Calculated properties

| Crystal | Space group | System | Method | Result | expt. |
|---|---|---|---|---|---|
| Ti2IrPdSi4 | Pm | neutral Ti vacancy (site 2 of 2), 32-atom cell, from the pure elements | PET-OMat-S (machine-learned potential) | formation energy 1.3 eV | - |
| Ti₂SiGe | Pmmm, No. 47 | In_Si, substituted fraction x = 1/8 | LDA | density of states within about 0.4 eV of the Fermi level 0.647 states/eV per atom | - |
| PtNiGe | I-4m2 | (100) surface, 7.7 Å film | PBEsol | work function 4.8 eV | - |
| Mo₄S₃Se₂Te₃ | Cm, No. 8 | P_Se (site 1 of 2), 12.5% P doping | PBE+D3(BJ) | lattice constant a 26.08 Å; lattice constant b 3.315 Å; lattice constant c 5.688 Å; mean distance from the doped site to its 3 nearest neighbours 2.445 Å; change in volume per atom -1.359 % | - |
| Ta₂NbGe₆ | C222, No. 21 | (001) slab, 6.8 Å thin film | PBEsol | work function 4.4 eV | - |
| SnPt2S3Se3 | Cm | sheet, 1 layer | PBE+D3(BJ) | formation energy -0.3 eV/atom | - |
| Ge3C | P3m1 | Bi substituting for Ge (site 6 of 6), 1 in 24 | PET-MAD-S 1.6 (machine-learned potential) | substitution energy 2.1 eV | - |
| MoCoAl₁₀ | R3̄, No. 148 | Pt_Co, substituted fraction x = 1/4 | MACE-MPA-0 (machine-learned potential) | substitution energy -1.0 eV | - |
| Hf₂ZrTi₂N₅ | I4/mmm, No. 139 | O_N (next to 4 Hf, 1 Ti and 1 Zr), 10% O doping | PBE | density of states within about 0.4 eV of the Fermi level 0.387 states/eV per atom | - |
| Pb₂STe | Cm, No. 8 | - | PET-MAD-S 1.6 (machine-learned potential) | formation energy -0.6 eV/atom | - |
| Sc₂Pt₃Si₂ | Pbam, No. 55 | - | SevenNet-0 (machine-learned potential) | volume 16 Å³/atom | volume 15.87 Å³/atom (298 K, diffraction) |
| HfSSe | - | neutral S-on-Se antisite in a sheet, 36-atom cell | WC | electron affinity 5.2 eV | - |
| Zr₂Ga | I4/mcm, No. 140 | - | PET-OMAD-S (machine-learned potential) | formation energy -0.5 eV/atom | formation enthalpy -160.2 kJ/mol (powder, high-temperature direct synthesis calorimetry) |
| CaMn₂Sb₂ | P3̄m1, No. 164 | Sn_Sb, substituted fraction x = 1/12 | PBE | substitution energy 0.8 eV | - |
| CrMnTe₂ | P4/mmm, No. 123 | (110) slab, 5.7 Å thin film | LDA | work function 4.5 eV | - |
| Sn₂GeSeTe₂ | P3m1, No. 156 | - | SCAN | hole mass (harmonic mean over directions) 0.110 m_e | - |
| Ta₂Ag | Cmmm, No. 65 | - | r²SCAN | lattice constant a 4.398 Å; lattice constant b 10.67 Å; lattice constant c 4.506 Å | - |
| Cd5S4Se | R3m | (11-20) surface, 8.3 Å film | r²SCAN | computed band gap 2.0 eV | - |
| Ge | P63/mmc | (0001) surface, 12.4 Å film | PBEsol | work function 4.1 eV | Ge (diamond, Fd-3m): work function 5 eV |
| Al₃P₂As | I4̄m2, No. 119 | (100) slab, 5.9 Å thin film | PBEsol | electron affinity 5.2 eV | - |
| LuHf₂Zr | P6̄m2, No. 187 | (112̄0) slab, 4.8 Å thin film | PBEsol | density of states within about 0.2 eV of the Fermi level 1.516 states/eV per atom | - |
| TaMoSSe₃ | P3m1, No. 156 | - | PBE+D3(BJ) | lattice constant a 3.322 Å; lattice constant c 12.49 Å | - |
| TaNb₃C₃ | R3m, No. 160 | V_C[0] (site 1 of 3), +1.5% biaxial epitaxial strain on (0001) (ordered-phase indexing), 28-atom simulation cell, elemental phases as reference | r²SCAN | formation energy 2.0 eV | - |
| SnSSe | P21/m | neutral Se vacancy, under +1.6% of biaxial strain in the (100) plane ({0001} on the underlying hexagonal axes), 24-atom cell, from the pure elements | PBE+D3(BJ) | formation energy 1.4 eV | - |